DFT results

According to HSE06+D3(BJ), Ag$_{2}$Br$_{6}$Ir (space group R$\bar{3}$) has a density of electronic states g(E) within roughly 0.4 eV on either side of the Fermi level of 0.645 states/eV per atom. According to HSE06 hybrid DFT, the (001) facet of RhSnTe (space group P2$_{1}$/c) (12.0 Å thick) has a work function φ of 4.5 eV. At the BEEF-vdW level, the (11-20) surface of SrNiH6 (space group R-3m) (11.6 Å film) (remark: doubtful: it includes the strain energy of another functional's geometry) shows a surface energy γ of 0.6 J/m². According to HSE12, a nanosheet of BrSbTe (space group P3m1) (1 layer thick) (remark: doubtful) has a CBM depth below vacuum of 4.7 eV. According to MS1, a neutral Ni vacancy in NiSiP2 (space group P-4m2) (32-atom cell) has a density of electronic states g(E) within roughly 0.4 eV on either side of the Fermi level of 0.395 states/eV per atom. According to DFT (PBEsol), AgCu$_{3}$O$_{8}$Sc$_{4}$ (space group Imm2) has a formation energy from the elements of -2.4 eV per atom. According to DFT-LDA, Ge$_{2}$LaMn$_{6}$Sn$_{4}$ (space group P6/mmm) (remark: doubtful: it includes the strain energy of another functional's geometry) has a formation energy from the elements of -0.1 eV per atom. According to r2SCAN meta-GGA, the (100) facet of Cl$_{3}$RbSn (space group P2$_{1}$/m) (16.5 Å thick) has a calculated E$_{g}$^dir of 3.669 eV. According to DFT (PBEsol), AuCa$_{2}$Pd (space group Cmmm) has an incompressibility of 59 GPa. At the HISS level, Ni$_{4}$O$_{8}$Sr (space group R$\bar{3}$m) shows a density of electronic states g(E) within roughly 0.4 eV on either side of the Fermi level of 0.000 states/eV per atom and a largest local spin magnetic moment μ$_{spin}$ of 1.745 μB. According to optB88-vdW, the Nb$_\text{i}^{0}$ defect in AlNb$_{2}$O$_{8}$Sc (space group Cm) (36-atom supercell, elemental reference states) (remark: doubtful: it includes the strain energy of another functional's geometry) has a defect formation energy of 1.9 eV. According to SevenNet-l3i5 (machine-learned potential), the V$_\text{I}^{0}$ defect (next to 1 Rb and 5 Tl) in I$_{4}$RbTl$_{3}$ (space group Cmmm) (32-atom supercell, elemental reference states) has a defect formation energy of 1.6 eV. At the MN12-SX level, the V$_\text{Te}^{0}$ defect (site 1 of 4) in Cd$_{8}$STe$_{7}$ (space group Amm2) (simulation box of 32 atoms) shows a calculated maximum bandgap in the neighbourhood of the Fermi energy of 1.450 eV and a calculated energy separation between the highest filled and lowest empty states of 1.450 eV. According to MACE-MPA-0 (machine-learned potential), the Zn$_\text{Pd}$ defect (next to 2 Mg, 4 Mn and 6 Pd) in MgMn$_{2}$Pd$_{5}$ (space group C2/m) (on 1 of 20 sublattice sites) has a substitution energy E$_{sub}$ of 0.1 eV. According to DFT (PBEsol), GeO$_{14}$Sc$_{4}$Si$_{3}$ (space group P1) has a calculated bandgap of 4.6 eV. According to r2SCAN meta-GGA, a (100) surface slab of Ba$_{6}$CaMg (film thickness ca. 10 Å, Miller indices {110} in the underlying tetragonal lattice, Li substitution at the outermost Ca positions) has a calculated bandgap of 0.0 eV. According to r2SCAN+D4, S substituting for Cl in Cs2AgInCl6 (space group I4/mmm) (1 in 18) has a cell spin magnetic moment of 1 μB and a largest local spin magnetic moment μ$_{spin}$ of 0.526 μB. At the PBEsol+DMFT level, La2MnRh3Sb4 (space group P-4m2) shows a largest paramagnetic-state d-shell local moment at long times of 3.354 μB and a max. d-shell μ$_{inst}$ of 3.530 μB. According to HSE06 hybrid DFT, the (101) facet of AgF$_{4}$La (space group P4/mmm) (9.9 Å thick) has a surface energy γ of 0.3 J/m². According to mBEEF, Pd substituting for Ta (site 1 of 2) in 6R-TaS2 (space group R3m) (1 in 8) (remark: doubtful: it includes the strain energy of another functional's geometry) has a substitution energy E$_{sub}$ of 2.8 eV. As measured, OPb (litharge, P4/nmm) has a density of 9.14 g/cm³. At the r2SCAN+rVV10 level, OPb (space group Pnma) shows a lattice parameter a of 12.06 Å, a b-axis length of 3.498 Å, a lattice parameter c of 3.547 Å, a density of 9.907 g/cm³, a mean nearest-neighbour (NN) spacing of 2.225 Å and an average spacing between adjacent layers of 6.032 Å. In the lab, Ba (bcc, Im-3m) shows a work function of 2.5 eV (photoelectric). At the MS-PBEl level, the (0001) surface of hcp Ba (space group P63/mmc) (7.1 Å film) shows a work function φ of 2.2 eV. At the PET-OMat-S (machine-learned potential) level, Al$_{4}$Ge$_{2}$La$_{2}$Ni (space group I4/mmm) shows an atomic volume of 20 A^3/atom. Measurements on undoped CdS (P63mc) find a band gap of 2.58 eV (at 1.3 K). At the r2SCAN meta-GGA level, the V$_\text{S}^{0}$ defect (site 2 of 4) in CdS (space group R3m) (simulation box of 32 atoms) shows a calculated maximum bandgap in the neighbourhood of the Fermi energy of 1.792 eV and a calculated energy separation between the highest filled and lowest empty states of 1.792 eV.